Computed values

1. RuB2 (Pmmn): r²SCAN lattice constant a 2.867 Å, lattice constant b 4.643 Å, lattice constant c 4.039 Å, density 7.578 g/cm³, mean distance to the nearest neighbour 1.933 Å, shortest distance between two atoms 1.821 Å [measured: a = 2.865 Å (neutron powder diffraction, on the paper's own axes), density = 7.567 g/cm³ (X-ray)]
2. Cu1 Ga1 Sb2 Te5 (P3m1), tellurium-site iodine (I_Te) (site 5 of 5), 1/20 substitution: DFT-LDA (remark: doubtful: it includes the strain energy of another functional's geometry) substitution energy -0.54 eV
3. Co3ZnSi5 (P3m1), (11-20) surface, 7.6 Å film: WC (remark: doubtful: it includes the strain energy of another functional's geometry) surface energy 1.91 J/m²
4. lead(II) chromate (PbCrO₄) (Cmmm): vdW-DF-cx density of states within about 0.2 eV of the Fermi level 0.408 states/eV per atom, spin polarisation near the Fermi level 97.62 %, largest spin moment on one atom 2.019 μB
5. Bi1 Pd2 Sb1 (P6̄m2): r2SCAN+rVV10 density of states within about 0.2 eV of the Fermi level 0.466 states/eV per atom, mean Fermi velocity 8.159 10⁵ m/s
6. NiCu4Al5 (Cm), (010) surface, 4.1 Å film: r²SCAN (remark: doubtful) density of states within about 0.2 eV of the Fermi level 0.388 states/eV per atom
7. ordered In₀.₅Ga₀.₅Se (R3m), freestanding sheet, layer number N = 1: revPBE+D3(BJ) (remark: doubtful) ionization potential 5.78 eV
8. Ag4 Al1 (R3̄m): MACE-MPA-0 (machine-learned potential) energy of formation -0.02 eV per atom
9. ordered Sc₀.₈Ga₀.₂N (C2/m), (110) facet, 11.9 Å slab: GGA-PBEsol surface energy 2.70 J/m²
10. WSi2, (110) film, about 9 Å thick, with Ta for the outermost W: GGA-PBE calculated band gap 0.00 eV
11. sodium hexafluoroarsenate(V) (NaAsF₆), thin film exposing the (001) face, with a thickness of about 8 Å, orientation given in the ordered crystal's own axes: LAK ionization potential 10.50 eV
12. orthorhombic PtSi (Pnma): RPBE (remark: doubtful: it includes the strain energy of another functional's geometry) energy of formation -0.62 eV per atom [measured: formation enthalpy = -120 kJ/mol, or -0.62 eV/atom (298.15 K)]
13. Sb2SeTe2 (Pm), sheet, 3 layers: PBE+D3(BJ) (remark: doubtful) ionization potential 4.95 eV
14. ordered HfSn₀.₅Si₀.₅O₄ (I4̄m2): GGA-PBE mean electron mass 0.55 electron masses
15. 6R-tantalum(IV) selenide: MACE-MPA-0 (machine-learned potential) (remark: doubtful: it includes the strain energy of another functional's geometry) energy of formation -0.79 eV per atom
16. ordered Mg₀.₂₅Cd₀.₂₅Zn₀.₅S (P3m1): PET-MAD-S 1.6 (machine-learned potential) shear modulus (Hill average) 23.10 GPa, Young's modulus (Hill average) 61.98 GPa, elastic constant C11 95.76 GPa, elastic constant C12 50.34 GPa, elastic constant C13 43.98 GPa, elastic constant C33 118.9 GPa
17. manganese(II) molybdate (MnMoO₄) (P2/c), (001) facet, 7.1 Å slab: r²SCAN (remark: not the ground state) net moment 0.61 μB per atom
18. Al2 B1 N3 (Cmc2₁), (100) facet, 13.4 Å slab: r2SCAN+D4 electron affinity 1.67 eV
19. Br1 K1 O3, thin film exposing the (112̄0) face, approximately 12 Å thick: PBEsol+D3 electron affinity 2.43 eV
20. V (Im-3m), (110) surface, 10.5 Å film: r²SCAN density of states within about 0.2 eV of the Fermi level 1.537 states/eV per atom
21. molybdic anhydride (MoO₃) (P6/mmm): r²SCAN highest zone-centre vibration of the computed cell 926.9 cm⁻¹
22. Al2 Ge2 S5 (P3̄m1), freestanding sheet, layer number N = 1: vdW-DF-C09 ionization potential 5.39 eV
23. ordered Al₀.₇₅In₀.₂₅N (P4̄3m): PET-OMat-S (machine-learned potential) volume 11.8 Å³ per atom
24. yttrium sesquioxide (Y₂O₃), thin film exposing the (100) face, roughly 11 Å in thickness, outermost O sites occupied by S: WC calculated smallest direct gap 2.180 eV